We ran MACE-MPA-0+D3(BJ) (machine-learned potential) on ordered LiCl₀.₂₅I₀.₇₅ (No. 156) and found that its volume per atom is 28.1 Å³ per atom.

When rock-salt InN (Fm-3m) (at 6 GPa) is calculated with PBE+rVV10L, the volume per atom is 12.5 Å³ per atom. When InN (P63mc) at ambient pressure is measured, the volume is 15.39 Å³/atom (diffraction).

When C1 N1 Ta1 Zr1 (No. 160) ((0001) in-plane biaxial strain of +4.5%) is calculated with PET-OMat-S (machine-learned potential), the volume per atom is 12.4 Å³ per atom.

When FeBr2 (P42/mnm) is calculated with AM05 (remark: not the ground state), the volume per atom is 24.0 Å³ per atom. Measurements on FeBr2 (P-3m1) find a volume of 25.63 Å³/atom (293 K, diffraction).

We ran rev-vdW-DF2 on C15 ZrZn2 (Fd-3m) and found that its volume per atom is 16.3 Å³ per atom. In the lab, ZrZn2 (Fd-3m) shows a volume of 16.86 Å³/atom (diffraction).

When Cd1 Ga1 In1 Se4 (No. 82) ((110) in-plane biaxial strain of -1.5%) is calculated with PET-OMat-S (machine-learned potential), the volume per atom is 27.8 Å³ per atom.

When NaInO₂ (sodium indate) (No. 166) ((0001) in-plane biaxial strain of +1.6%) is calculated with DFT (PBEsol), the volume per atom is 12.7 Å³ per atom.

We ran DFT-LDA on PtS₂ (platinum(IV) sulfide) (No. 164) and found that its volume per atom is 16.4 Å³ per atom. When PtS2 (P-3m1) is measured, the volume is 18.26 Å³/atom (diffraction).

We ran PET-OMat-S+D3(BJ) (machine-learned potential) on Bi2 S2 Se1 (No. 164) and found that its volume per atom is 32.9 Å³ per atom.

When NiAs-type molybdenum mononitride (No. 194) ((0001) in-plane biaxial strain of +2.25%) is calculated with PET-OMat-S (machine-learned potential), the volume per atom is 10.4 Å³ per atom. As measured, unstrained MoN (P63mc) has a volume of 10.01 Å³/atom (diffraction).

When Co1 Ge6 Ni2 (No. 139) ((001) in-plane biaxial strain of -0.5%) is calculated with DFT (PBE), the volume per atom is 15.6 Å³ per atom.

We ran DFT (PBEsol) on Cu (Fm-3m) and found that its volume per atom is 11.5 Å³ per atom. In the lab, it shows a volume of 11.79 Å³/atom (293 K, diffraction).